Computed values

## BaSrZr2Te6 [P-6m2]
PET-OMat-S (machine-learned potential) results
V/N: 34.4 Å³/atom

## MgHgTe2 [P4/mmm]
LDA results
electronic DOS in a window of about ±0.4 eV centered on the Fermi energy: 0.351 states/eV per atom

## Tl3As5O9 [P31m]
BLYP results
electron effective mass: 1.18 m_0

## ordered Cd0.5Zn0.5S [P3m1, no. 156], ε_biax = -2% in the (11-20) plane
GGA-PBEsol results
strain-induced change in total energy: 6.081 meV atom⁻¹
avg. in-plane stress (+ = tension): -2.033 GPa

## Cd2SnZnO4 [P4mm]
MACE-MPA-0 (machine-learned potential) results
remark: doubtful: it relaxed to a cell whose proportions differ from the given one's by over 8%
ΔE_f: -1.10 eV per atom

## MgO2Sr [Pnma, no. 62]
GGA-PBE results
electron effective mass: 0.36 m_0

## PtIr2Al6 [Pmmm], -1% biaxial strain in the (001) plane
r²SCAN results
electronic DOS in a window of about ±0.2 eV centered on the Fermi energy: 0.350 states/eV per atom

## NbO8TiZr2 [P-4m2, no. 115]
MACE-MPA-0 (machine-learned potential) results
ΔE_f: -3.11 eV per atom

## Ga2Te3 [Cc, no. 9]
vdW-DF-cx results
theoretical min. direct gap: 0.539 eV

## Ir2Si [P63/mmc, no. 194], at a pressure of 20 GPa
PET-OMAD-S (machine-learned potential) results
V/N: 12.7 Å³/atom

## MgO7Sn2Sr2 [P-421m, no. 113]
LAK results
electron effective mass: 0.41 m_0

## ordered Hf0.5Zr0.5N [P4/nmm, no. 129], +3.6% shear deformation between [100] and [001]
MACE-MPA-0 (machine-learned potential) results
strain-induced change in total energy: 5.033 meV atom⁻¹
shear stress: 3.773 GPa

## ordered Sn0.4Si0.6C [R3m, no. 160]
PET-OMAD-S (machine-learned potential) results
ΔE_f: 0.30 eV per atom

## Sr2TiMoO6 [I4/m]
CHGNet 0.3.0 (machine-learned potential) results
V/N: 12.8 Å³/atom

## As2TaW [Pmm2, no. 25], [001] axis strained uniaxially by -1.5%
LDA results
electronic DOS in a window of about ±0.2 eV centered on the Fermi energy: 0.387 states/eV per atom
Fermi velocity averaged over the Fermi surface: 4.773 10⁵ m/s

## CdCl2 [P-3m1, no. 164]
SevenNet-l3i5+D3(BJ) (machine-learned potential) results
V/N: 24.8 Å³/atom
expt.: CdCl2 (R-3m): volume = 24.94 Å³/atom (diffraction)